1. Pt1 Se4 Sn1 in #164, phosphorus atom occupying a selenium lattice site (P(Se)) (next to 3 Pt), 25% P substitution: GGA-PBE density of states within about 0.4 eV of the Fermi level 0.313 states/eV per atom
2. CaCu5-type LaCu5, hafnium atom occupying a lanthanum lattice site (Hf(La)), 16.7% Hf substitution: GGA-PBEsol density of states within about 0.4 eV of the Fermi level 0.594 states/eV per atom
3. ordered Hf0.5Zr0.5N in #123, tantalum atom occupying a zirconium lattice site (Ta(Zr)), biaxial ε∥ = -0.8% on (001), doping level 1/8: GGA-PBEsol (remark: doubtful) density of states within about 0.4 eV of the Fermi level 0.296 states/eV per atom
4. Cu1 Ni1 Ti1 Zn1 in #99: GGA-PBE density of states within about 0.4 eV of the Fermi level 0.750 states/eV per atom
5. HfTiCO in R3m, neutral Hf vacancy, 28-atom cell: r2SCAN meta-GGA density of states within about 0.4 eV of the Fermi level 0.314 states/eV per atom
6. B4 Nb1 Ti1 in #164, neutral antisite niobium on the titanium sublattice (Nb(Ti)), cell size N_atoms = 54: DFT-LDA density of states within about 0.4 eV of the Fermi level 0.266 states/eV per atom
7. ordered Hf0.5Zr0.5Se1.25Te0.75 in #6: PBE+D3(BJ) density of states within about 0.4 eV of the Fermi level 0.228 states/eV per atom
8. antiperovskite Sc3AlC in #221, neutral antisite aluminum on the carbon sublattice (Al(C)), cell size N_atoms = 40: GGA-PBE density of states within about 0.4 eV of the Fermi level 0.500 states/eV per atom
9. cubic perovskite ScRh3B, carbon atom occupying a boron lattice site (C(B)), 12.5% C substitution: LAK density of states within about 0.4 eV of the Fermi level 0.476 states/eV per atom
10. kesterite-type copper nickel tin selenide, gallium atom occupying a tin lattice site (Ga(Sn)), sublattice concentration 1/4: GGA-PBEsol density of states within about 0.4 eV of the Fermi level 0.610 states/eV per atom
11. diamond-cubic germanium, substitutional boron dopant (B(Ge)), sublattice concentration 1/32: r2SCAN meta-GGA density of states within about 0.4 eV of the Fermi level 0.132 states/eV per atom
12. TiW3Ge8 in Pm: GGA-PBEsol density of states within about 0.4 eV of the Fermi level 0.330 states/eV per atom
13. B1 La1 N1 Ni1 in #129: r2SCAN meta-GGA density of states within about 0.4 eV of the Fermi level 0.417 states/eV per atom
14. O6 Pb2 Ti1 V1 in #123, arsenic atom occupying an oxygen lattice site (As(O)) (site 1 of 5), 16.7% As substitution: LAK density of states within about 0.4 eV of the Fermi level 0.203 states/eV per atom
15. Hf1 Se8 Sn3 in #10: GGA-PBE density of states within about 0.4 eV of the Fermi level 0.155 states/eV per atom
16. ordered Ge0.25Si0.75 in #148: GGA-PBE density of states within about 0.4 eV of the Fermi level 0.130 states/eV per atom
17. B2 LiMg in #221: GGA-PBEsol density of states within about 0.4 eV of the Fermi level 0.415 states/eV per atom
18. Fe2 Lu1 in #227: LAK density of states within about 0.4 eV of the Fermi level 0.653 states/eV per atom, spin polarisation near the Fermi level -50.14 %, largest spin moment on one atom 2.413 μB; vs experimental value: ordered moment 1.7 μB (for Fe, by neutron diffraction)
19. O6 Sr2 Ta1 Ti1 in #123, barium atom occupying a strontium lattice site (Ba(Sr)), sublattice concentration 1/8: GGA-PBEsol density of states within about 0.4 eV of the Fermi level 0.200 states/eV per atom
20. VMoS4 in P-1: vdW-DF density of states within about 0.4 eV of the Fermi level 0.598 states/eV per atom
21. As2 Ca1 Co2 in #139, neutral vacancy on the arsenic sublattice (V(As)), cell size N_atoms = 25: DFT-LDA density of states within about 0.4 eV of the Fermi level 0.821 states/eV per atom, spin polarisation near the Fermi level 4.21 %, net spin moment of the cell 2.885 μB, largest spin moment on one atom 0.389 μB
22. C2 Sc1 Ta1 in #166, neutral carbon self-interstitial (C(i)), cell size N_atoms = 28: GGA-PBE density of states within about 0.4 eV of the Fermi level 0.199 states/eV per atom
23. Al3 Ba3 Ge2 Si1 in #155: GGA-PBE density of states within about 0.4 eV of the Fermi level 0.528 states/eV per atom, energy of mixing from BaAlGe and BaAlSi in the P-6m2 structure -0.044 meV/atom
24. Ba2 Cu2 La1 O7 Tl1 in #25: r2SCAN meta-GGA density of states within about 0.4 eV of the Fermi level 0.133 states/eV per atom